crystal  symmetry  case  theory  remark  result  experiment
Al3PAs2  P3m1, trigonal  -  PBE0@PBE  -  calculated direct gap E_g,dir 3.570 eV  -
ordered NiAs0.5Sb0.5  Cm, monoclinic  -  PBEsol  -  V/N 15 A^3/atom  -
TiWO5  Pmc21, orthorhombic  -  r²SCAN  -  calculated bandgap 2.7 eV  -
ordered SnS0.6Se1.4  Cm, monoclinic  +2.25% shear strain between [010] and [100]  PBE+D3(BJ)  -  E(ε) − E(0) 1.185 meV/atom; σ_shear 0.681 GPa  -
WMo2  C2/m  -  r2SCAN+D3(BJ)  -  density of electronic states g(E) within roughly 0.2 eV on either side of the Fermi level 0.488 states/eV per atom  -
Sn2C3Si3  P3m1, trigonal  -  PBE  -  bulk modulus B 110 GPa  -
Ti8BiO7  Cmmm, orthorhombic  -1.2% biaxial strain in the (001) plane  PBE  -  lattice constant a 7.759 Å; b lattice parameter 16.72 Å; c 3.054 Å; calculated density 5.902 g/cm3; average distance from each atom to its closest neighbor 2.063 Å; shortest Ti nearest-neighbour distance 1.967 Å  -
ScSi2NbO8  I-4m2  -  TASK  -  effective mass of electrons 2.44 m_0  -
LiCuIn2Se4  I-4  -2.4% biaxial strain in the (001) plane  GLLB-SC  -  calculated bandgap 1.3 eV  unstrained LiCuIn2Se4 (alloy, I-42d): band gap = 1.5 eV
Hf5NbN6  C2/m, monoclinic  -  LAK  doubtful: it includes the strain energy of another functional's geometry  ΔH_f -1.7 eV atom⁻¹  -
bismuth sulfide  -  nanosheet, +2% biaxial strain in its plane  r²SCAN  -  hole effective mass (harmonic mean over directions) 1.097 m_0; E(ε) − E(0) 6.559 meV/atom; mean in-plane 2D stress (positive = tensile) 1.856 N/m  -
Y3BiO4Se2  Amm2, orthorhombic  -0.5% biaxial strain in the (010) plane  LDA  -  calculated bandgap 1.7 eV  -
ordered Hf0.25Zr0.75S2  P-42m, tetragonal  -  SevenNet-0 (machine-learned potential)  -  V/N 21 A^3/atom  -
HfZr3O8  P2  -  PBE  -  calculated density 6.344 g/cm3; average distance from each atom to its closest neighbor 2.054 Å; lattice constant a 4.971 Å; b lattice parameter 5.797 Å; c 5.270 Å; lattice angle β of the conventional cell 90.30 deg  -
Co3AlF12  Im-3m, cubic  -  PBE+U  -  ΔH_f -2.6 eV atom⁻¹  -
ScGaO3  P63/mmc, hexagonal  +1.2% biaxial strain in the (11-20) plane  PBEsol  -  V/N 11 A^3/atom  -
MgSiAs2O8  Amm2, orthorhombic  -  GW (G₀W₀@PBE)  -  calculated direct gap E_g,dir 4.900 eV  -
Y2Sc2InGa2N7  Imm2  -  PBE  -  calculated bandgap 1.1 eV  -
Co4C2AsCl  P-6m2, hexagonal  -  SevenNet-0 (machine-learned potential)  doubtful: it relaxed to a cell whose proportions differ from the given one's by over 8%  V/N 11 A^3/atom  -
IrCuAl  P3m1, trigonal  -  PBE  doubtful: it includes the strain energy of another functional's geometry  ΔH_f -0.2 eV atom⁻¹  -
ordered W0.5Mo0.5O2  Cmmm, orthorhombic  -  PBE  -  bulk modulus B 274 GPa  -
HfTiO4  P-4m2  on the lattice of HfZrO4  GW (G₀W₀@LDA)  -  calculated bandgap 3.5 eV  HfTiO4 (orthorhombic, Pbcn): optical gap = 3.42 eV (film, annealed, indirect allowed transition, XPS Hf:Ti 0.38:0.62, optical absorption)
ZnTiSb2  R3m, rhombohedral  -  PBE  -  lattice constant a 4.455 Å; c 21.14 Å; calculated density 4.891 g/cm3; average distance from each atom to its closest neighbor 2.665 Å  -
cubic ReO3  Pm-3m  -  PET-MAD-S 1.6 (machine-learned potential)  -  polycrystalline longitudinal sound velocity 7.621 km s⁻¹; transverse elastic wave velocity in the polycrystal 4.206 km s⁻¹; Debye temperature derived from elastic moduli 591.3 K  Debye temperature = 327 K (cubic ReO3 type, calorimetric, specific heat)
TiTaNb2Co8  R3m, rhombohedral  +3% biaxial strain in the (0001) plane, other dimensions held  MACE-MPA-0 (machine-learned potential)  -  E(ε) − E(0) 31.77 meV/atom; mean in-plane stress σ_∥ (positive = tensile) 12.43 GPa  -
Cs2AgTaS4  Fddd, orthorhombic  -1.5% uniaxial strain along [100]  PBEsol  -  maximum distance from S to its first-shell neighbors 2.501 Å; average strain perpendicular to the loading direction 0.418 %  -
Pt2Zn3  P63/mmc, hexagonal  -  SevenNet-0 (machine-learned potential)  -  V/N 18 A^3/atom  -
trirutile cobalt antimonate  -  -  PBE  -  V/N 12 A^3/atom  volume = 11.14 Å³/atom (diffraction)
ordered InAs0.5Sb0.5  P3m1, trigonal  -  PBEsol  -  ΔH_f -0.1 eV atom⁻¹  -
ordered Cd0.2Hg0.4Zn0.4Te  Imm2, orthorhombic  +2.25% uniaxial strain along [100]  PET-OMAD-S+D3(BJ) (machine-learned potential)  -  V/N 31 A^3/atom  -
HfRhGe  P-62m, hexagonal  -  PBE  -  density of electronic states g(E) within roughly 0.2 eV on either side of the Fermi level 0.684 states/eV per atom  -
K2TaNbO6  R3m  +4.5% biaxial strain in the (0001) plane, other dimensions held  r²SCAN  -  calculated bandgap 3.1 eV  unstrained KTa0.5Nb0.5O3 (alloy): band gap = 3.6 eV